PBEsol predicts that a C atom occupying a N lattice site (next to 4 Nb and 2 Ta) in ordered Ta0.5Nb0.5N (Pmm2, No. 25) (C doping level: 12.5%) has a unit-cell parameter a of 2.858 Å, a lattice parameter b of 2.942 Å, a unit-cell parameter c of 5.096 Å, an average distance from the dopant site to its 6 nearest neighbors of 2.214 Å and a relative variation of the volume per atom of 0.548 %.
PBE predicts that NiAs-type chromium antimonide has a total magnetic moment per atom of 1.39 μB per atom.
PET-MAD-S 1.6+D3(BJ) (machine-learned potential) gives Bi3SbSe3Te3 (Pm, No. 6) a G_VRH of 17.34 GPa, a Young's modulus (Voigt–Reuss–Hill average) of 44.11 GPa and a Poisson's ratio (Hill) of 0.272.
LDA predicts that neutral B at an interstitial site in zirconium silicon sulfide (ZrSiS) (P4/nmm, No. 129) (periodic cell with 24 atoms) has a largest atomic shift in the host crystal of 0.088 Å.
PBEsol predicts that AuCuGe2 (P-3m1) has an average DOS within approximately ±0.2 eV of the Fermi level of 0.357 states/eV per atom and a Fermi-surface average of vF of 9.837 10⁵ m/s.
PBE predicts that MnFePdNi3Pt2 (Amm2) has a mean atomic volume of 13.2 Å³/atom.
PBE+D3(BJ) predicts that a neutral W interstitial in W2S3Se (P3m1) (under +1% of biaxial strain in the (0001) plane, 24-atom cell) (remark: doubtful: the cells may differ in a second way, such as a distortion that only some of them made, so their differences needn't come from the stated change) has a largest atomic shift in the host crystal of 1.015 Å.
Experimentally, bulk MgSiN2 (Pna21) has a band gap of 5.6 eV (X-ray emission and absorption). r2SCAN+rVV10 predicts that the (11-20) facet of magnesium silicon nitride (MgSiN2) (R-3m, No. 166) (4.2 Å thick) has a calculated bandgap of 0.83 eV.
In experiments on NaBiS2 (alloy, Fm-3m), the band gap is 1.4 eV (nanostructure, optical absorption). HSE06@PBE gives the (010) surface of NaBiS2 (Fdd2) (8.7 Å film) a calculated bandgap of 1.32 eV.
PBE gives a neutral S interstitial in polydymite (trinickel tetrasulfide) (periodic cell with 28 atoms) an average DOS within approximately ±0.4 eV of the Fermi level of 0.587 states/eV per atom.
PBE gives the Y-Nb-V-Sn compound YNb2V4Sn6 (C222, No. 21) a mean atomic volume of 19.7 Å³/atom.
LDA gives a neutral Pb vacancy in rucklidgeite (PbBi2Te4) (R-3m) (28-atom cell, from the pure elements) (remark: doubtful: it includes the strain energy of another functional's geometry) a formation energy E_f of 2.25 eV.
rigid-ion Morse (force field) gives ordered Zr0.5Ti0.5O2 (100) (Pmma, No. 51) (5.8 Å thick) a surface energy σ of 1.58 J/m².
PBE gives ordered CsAuBr1.5Cl1.5 (110) (Fmm2, No. 42) (16.1 Å thick) (remark: doubtful: the k-mesh, or the interpolation on it, may be too coarse) a calculated direct band gap of 1.053 eV.
PET-OMat-S (machine-learned potential) predicts that an I atom occupying a Te lattice site in tin lead telluride (SnPbTe2) (R-3m, No. 166) (sublattice concentration 1/14) has an energy of substitution of -0.07 eV.
LDA predicts that ordered Ga0.5Al0.5P (P-4m2, No. 115) has a bulk modulus B0 of 89 GPa.